Q: What does DFT (r2SCAN) give for YMnFe4 intermetallic (space group F-43m, cubic)?
A: The μ_0M_s is 1.74 T and the spin polarisation P(EF) is -82 %.

Task: estimate the DFT (r2SCAN) result for EuAu5 intermetallic (space group P6/mmm, hexagonal).
Answer: μ_0M_s 0.65 T and spin polarisation P(EF) 31 %
Experiment gives it a net moment of 1.17 μB/atom (at 2 K, by magnetisation measurements, on a single crystal).

Task: estimate the DFT (r2SCAN) result for Zr11Rh4In9 intermetallic (space group Cmmm, orthorhombic).
Answer: μ_0M_s 0.023 T and spin polarisation P(EF) 10 %

Task: estimate the r²SCAN+U result for the bismuth cobalt iron oxide Bi5CoFe4O15 (space group P1, triclinic).
Answer: μ_0M_s 0.037 T

Q: What does DFT (r2SCAN) give for MgZr2Mn intermetallic (space group P4/mmm, tetragonal)?
A: The μ_0M_s is 0.30 T and the spin polarisation P(EF) is 28 %.

Q: What does r²SCAN+U give for KInPuCl5 (space group P-1)?
A: The μ_0M_s is 0.22 T.

Task: estimate the DFT (r2SCAN) result for U2Ru2Sn (space group P4/mbm).
Answer: μ_0M_s 0.38 T and spin polarisation P(EF) 48 %

Task: estimate the r²SCAN+U+rVV10 result for the copper manganese bromide Cu2MnBr4 (space group I-42m, tetragonal).
Answer: μ_0M_s 0.33 T

Q: What does DFT (r2SCAN) give for K4Pa3UO12 (space group Im-3m)?
A: The μ_0M_s is 0.036 T.

Q: What does DFT (r2SCAN) give for the radium actinium iridium oxide Ra2AcIrO6 (space group R-3, rhombohedral)?
A: The μ_0M_s is 0.14 T and the spin polarisation P(EF) is -100 %.

Q: What does r²SCAN+rVV10 give for Cs2KZrCl6 (space group Fm-3m)?
A: The μ_0M_s is 0.036 T.

Task: estimate the DFT (r2SCAN) result for Mn5ZnGa4 (space group P4/mmm).
Answer: μ_0M_s 0.28 T and spin polarisation P(EF) -16 %

Task: estimate the r²SCAN+rVV10 result for the copper gallium chloride CuGa2Cl8 (space group P21/c, monoclinic).
Answer: μ_0M_s 0.042 T

Task: estimate the r²SCAN+U result for the chromium vanadium oxide Cr2VO5 (space group I41/amd, tetragonal).
Answer: μ_0M_s 0.86 T

Q: What does r²SCAN+U give for the uranium neptunium oxide U2Np3O10 (space group P-1, triclinic)?
A: The μ_0M_s is 0.75 T.

Task: estimate the r²SCAN+U result for LiMn2Cr3O8 (space group R3m).
Answer: μ_0M_s 0.56 T